* HfPtSi (hafnium platinum silicide) (Pnma, #62): PET-OMat-S (machine-learned potential) V/N 16.2 Å3/atom [lab value: volume = 15.91 Å³/atom (diffraction)]
* HfGe2SiO8 (P3, #143): PBE conduction-band effective mass 0.71 m₀
* BaSrZrTiO6 (Pmmm, #47): PBEsol V/N 13.3 Å3/atom
* wurtzite AlN (P63mc), +1% biaxial strain in the (10-10) plane, other dimensions held: MEAM (force field) strain-induced change in total energy 3.290 meV/atom, ⟨σ∥⟩ (tension positive) 4.941 GPa
* HfMn (P-6m2): PBE (remark: not the ground state) V/N 18.3 Å3/atom
* intermetallic Rh2CoPtAl4 (Cmmm, #65): r²SCAN density 8.978 g cm⁻³, mean distance to the closest neighbouring atom 2.541 Å, cell parameter a 5.923 Å, lattice constant b 11.84 Å, unit-cell edge length c 2.995 Å, mean distance d_avg of the 14 nearest atoms from the Rh site 2.752 Å
* PdO2 (palladium oxide) (P42/mnm, #136): PBE V/N 11.2 Å3/atom
* Pb3Ti2SnO9 (lead titanium tin oxide) (Cm, #8): PBEsol directionally averaged hole effective mass (harmonic mean) 0.608 m₀
* SnSiO4 (P21, #4): PBEsol density 3.970 g cm⁻³, mean distance to the closest neighbouring atom 1.742 Å, cell parameter a 5.332 Å, lattice constant b 4.237 Å, unit-cell edge length c 7.804 Å, angle between the a and c axes of the conventional cell 90.00 deg
* Ga6NP3Sb2 (P3m1): MACE-MPA-0 (machine-learned potential) bulk modulus 63 GPa
* bcc Sc: r²SCAN V/N 25.1 Å3/atom [lab value: Sc (P63/mmc): volume = 24.97 Å³/atom (diffraction)]
* HfSiC2 (R3m, #160): PBE min. optical phonon freq. at Γ (imag. as negative) 131.0 cm-1
* SnC7 (tin carbide) (P-43m, #215): PET-OMAD-S+D3(BJ) (machine-learned potential) bulk modulus 285 GPa
* TiZrN2 (titanium zirconium nitride) (P-6m2, #187): PET-OMAD-S (machine-learned potential) (remark: without LO-TO splitting) highest Γ-point phonon frequency 671 cm-1
* LiAsF6 (R-3), -3% uniaxial strain along [11-20]: PBEsol total (electronic + ionic) dielectric constant 5.6
* SrBaHf2O6 (P4/mmm), +1.6% biaxial strain in the (110) plane: CHGNet 0.3.0 (machine-learned potential) min. optical phonon freq. at Γ (imag. as negative) 18.29 cm-1
* Cd2SSe (Cm): PBEsol (remark: doubtful: it includes the strain energy of another functional's geometry) formation enthalpy -0.58 eV atom⁻¹
* AlSb (aluminum antimonide), two-dimensional (2D) nanosheet: LDA+SOC (remark: doubtful) electron work function 4.35 eV
* SrMg2As2 (P-3m1): PBEsol V/N 24.6 Å3/atom
* 2H-WSe2 (P63/mmc), -3% biaxial strain in the (0001) plane: GLLB-SC directionally averaged hole effective mass (harmonic mean) 0.561 m₀ [lab value: WSe2 (1H monolayer, P63/mmc): hole mass = 0.4 m_e (monolayer, doped, scanning SET compressibility)]
* CoO (P42/mmc): LDA min. optical phonon freq. at Γ (imag. as negative) 194.3 cm-1
* AuScO3 (gold scandium oxide) (C2/c, #15): PBEsol calculated direct band gap 1.014 eV
* RuSb4 (ruthenium antimonide) (P21/c, #14): PET-MAD-S 1.6 (machine-learned potential) V/N 25.3 Å3/atom
* B1 LaAs, uniaxial [111] strain of +0.5%: PET-OMAD-S (machine-learned potential) (remark: without LO-TO splitting) highest Γ-point phonon frequency 112 cm-1
* CuSbSe2 (R-3m, #166): SevenNet-0 (machine-learned potential) elastic stiffness c11 73.30 GPa, elastic stiffness c12 86.45 GPa, elastic stiffness c13 54.77 GPa, elastic stiffness c33 89.51 GPa, elastic stiffness c44 12.28 GPa
* CuCa2GaSe4 (copper calcium gallium selenide) (I-42m, #121): r²SCAN directionally averaged hole effective mass (harmonic mean) 3.562 m₀
* MgGeN2 (P3m1, #156): PBE V/N 12.3 Å3/atom
* RuIrCo (P3m1): SevenNet-l3i5 (machine-learned potential) elastic stiffness c44 87.74 GPa
* Al6Se7 (aluminum selenide) (P21/m, #11): PBEsol V/N 20.6 Å3/atom
* face-centered cubic Pd: EAM (force field) Hill-averaged shear modulus GH 49.39 GPa, VRH Young's modulus 136.6 GPa, elastic stiffness c11 232.8 GPa, elastic stiffness c12 175.7 GPa, elastic stiffness c44 71.31 GPa, polycrystalline Poisson's ratio ν (Hill average) 0.383 [lab value: shear modulus = 43.5 GPa (fcc), Young's modulus = 123 GPa (polycrystal, conventional grain size), C11 = 224 GPa (single crystal, 298 K), C12 = 176.04 GPa (fcc, single crystal, 300 K, adiabatic), C44 = 72 GPa (fcc, 300 K), Poisson's ratio = 0.394 (fcc)]
* In2Al2As3P (P1, #1): PBE+D3(BJ) (remark: doubtful: it includes the strain energy of another functional's geometry) configurational energy (Fmm2 ordering taken as zero) 0.818 meV/atom
* HfMo2N3 (hafnium molybdenum nitride) (C2/m, #12), 33% unlike-species pairs, C2/m ordering: r²SCAN near-Fermi-level density of states (DOS, window half-width ≈ 0.4 eV) 0.326 states/eV per atom